Calculated properties

According to DD-r2SCANH with spin-orbit coupling, BaSrAl8Te14 (space group Pm, no. 6) has a calculated band gap of 2.5 eV.
At the GGA-PBE level, ScZrBi (space group Pmmn) shows a volume per atom of 24 Å3/atom.
At the r2SCAN+rVV10 level, CsRh2P2 (space group I4/mmm, no. 139) shows a volume per atom of 22 Å3/atom.
At the r2SCAN+U level, CoThI5Br (space group P-1, no. 2) shows a calculated band gap of 2.3 eV.
At the r2SCAN+rVV10 level, Pb2InBr3Cl2 (space group I4cm, no. 108) shows a volume per atom of 29 Å3/atom.
At the GGA-PBE level, Sr2CrOsO6 (space group I4/m) shows an E_form of -2.1 eV per atom.
At the r2SCAN+U level, Li3NiCoO5 (space group P-1, no. 2) shows a decomposition energy ΔEd (compound minus competing phases) of 40 meV atom⁻¹.
According to r2SCAN with independent particles and HSE06's gap, at long wavelengths, Lu3GaO6 (space group Cmc2_1, no. 36) (gap: HSE06, wavelength: 589, thickness: 500) has an independent-particle refractive index in the long-wavelength limit of 1.94 and a static birefringence Δn (IPA) of 0.034.
According to r²SCAN, TlScCr2O8 (space group P-3m1) has an E_form of -2.2 eV per atom.
According to r²SCAN, BaRuOsO6 (space group P2/m) has an E_form of -1.7 eV per atom.
According to r2SCAN+rVV10, TlCl2 (space group I4_1/a, no. 88) has a bulk modulus of 20 GPa.
According to the free ion's multiplets, EuMgAlO4 (space group R3m) has a μ_eff (free f ion, 300 K) of 3.1 Bohr magnetons.
At the r²SCAN level, Nb2InC (space group P-3m1, no. 164) shows a theoretical density of 8.03 g/cm^3, a cohesive energy Ec of 6.13 eV per atom and a N(EF) of 0.773 per eV per atom. As measured, Nb2InC (P63/mmc) has a density of 8.3 g/cm³.
At the PBE linear response, mean field level, Mn2NiAuSb2 (space group P-4m2, no. 115) (transition: Curie) shows a mean-field TC from linear-response exchange parameters of 451 K.
According to r2SCAN+U, UO2 (space group Pnma) has a bulk modulus of 180 GPa. In the lab, UO2 (fluorite, Fm-3m) shows a bulk modulus of 207 GPa (high-pressure X-ray diffraction).
At the GGA-PBE level, MnCoP2 (space group Pmn2_1, no. 31) shows a volume per atom of 11 Å3/atom.
At the r²SCAN level, AuTaS2 (space group P6_3/mmc, no. 194) shows an E_form of -0.9 eV per atom.
According to r2SCAN+U, Cs4NiOF4 (space group P4/nmm, no. 129) has a theoretical density of 5.00 g/cm^3 and a decomposition energy ΔEd (compound minus competing phases) of 84 meV atom⁻¹.
At the r2SCAN+rVV10 level, Rb2NaScBr6 (space group Fm-3m, no. 225) shows a calculated minimum direct energy gap of 3.54 eV.
According to r²SCAN, WOsB2 (space group Pmc21) has a shear modulus G of 115.6 GPa and an E of 313 GPa.
According to G0W0 with the Bethe-Salpeter equation (from r2SCAN), MgP2H4 (space group P-4m2, no. 115) (remark: estimated for the indirect exciton, with the direct one at 4.35 eV) has a calculated optical bandgap at the G0W0/BSE level of 4.16 eV.
According to r2SCAN+U, RbNiCl3 (space group Pm-3m, no. 221) has a volume per atom of 23 Å3/atom. In experiments on RbNiCl3 (P63/mmc), the volume is 24.74 Å³/atom (diffraction).
At the r2SCAN+rVV10 level, Na5LiBi2 (space group R3m) shows a volume per atom of 26 Å3/atom.
According to r²SCAN, ZrRhAs (space group Pnma) has a bulk modulus of 189 GPa.
According to r2SCAN+U, Ni3MnCl8 (space group P2/m, no. 10) has a volume per atom of 22 Å3/atom.
At the GGA-PBE level, Ag3O4 (space group P2_1/c, no. 14) shows a shear modulus G of 25 GPa and an E of 66 GPa.
According to r2SCAN+U, Na2W4O13 (space group Fmm2, no. 42) has an E_form of -2.2 eV per atom. As measured, Na2W4O13 (P-1) has a formation enthalpy of -4146 kJ/mol, or -2.262 eV/atom.
At the HSE level, Tl3InS4 (space group P-3m1, no. 164) shows a calculated minimum direct energy gap of 1.39 eV.
At the LDA level, RbCd2Bi2 (space group P-3m1, no. 164) shows an E_form of -0.1 eV per atom.
At the r²SCAN level, VCr4GaGe2 (space group I4/mcm, no. 140) shows a maximum on-site magnetic moment of 3.02 Bohr magnetons, a magnetic polarization J of 0.00 T, a spin polarization ratio at the Fermi energy (absolute value) of 0.0 % and an E(lowest non-FM order) − E(FM) of -265.5 meV per magnetic atom.
According to r2SCAN+rVV10, KInGeTe4 (space group I-4) has a shear modulus G of 9 GPa and an E of 23 GPa.
According to r²SCAN, Sr3LaCrTc3O12 (space group P1, no. 1) has a maximum on-site magnetic moment of 2.27 Bohr magnetons, a magnetic polarization J of 0.00 T and an E(lowest non-FM order) − E(FM) of -253 meV per magnetic atom.